Calculated properties

| Compound | Symmetry | Case | experiment | Method | Remark | Volume per atom [Å³ per atom] |
|---|---|---|---|---|---|---|
| YLu2F9 | P-3m1 | uniaxial [11-20] strain of +1% | - | SevenNet-l3i5 (machine-learned potential) | - | 14.3 |
| VW4Si10 | I4/mmm | -1% biaxial strain parallel to (100) | - | PBE | - | 13.3 |
| Sc2TiAlO6 | P4/mmm | - | - | PBEsol | - | 10.2 |
| SnSrHf2O6 | P4/mmm | - | - | AM05 | - | 13.8 |
| InGaNAs | R3m | - | - | PBE | - | 19.7 |
| Zn2SSe | R3m | uniaxial [1-100] strain of +2.25% | - | PET-OMAD-S+D3(BJ) (machine-learned potential) | - | 20.3 |
| GeTi3O8 | P312 | uniaxial [0001] strain of -4.5% | - | rigid-ion Morse (force field) | - | 22.2 |
| Li2Pd2PtSN8 | C2/m | - | - | PET-OMat-S (machine-learned potential) | - | 10.9 |
| WMo3S8 | P-6m2 | -0.75% uniaxial strain along [11-20] | - | GFN1-xTB (tight binding) | doubtful: it relaxed to a cell whose proportions differ from the given one's by over 8% | 17.5 |
| NbMoAl10 | P312 | - | - | PET-OMat-S (machine-learned potential) | - | 15.8 |
| Ga5AlN5P | P3m1 | pressure: 16 GPa | - | PET-OMAD-S (machine-learned potential) | - | 11.4 |
| CrB-type ZrPt | - | - | ZrPt (Pm-3m): volume = 18.13 Å³/atom (diffraction) | PBE | - | 19.4 |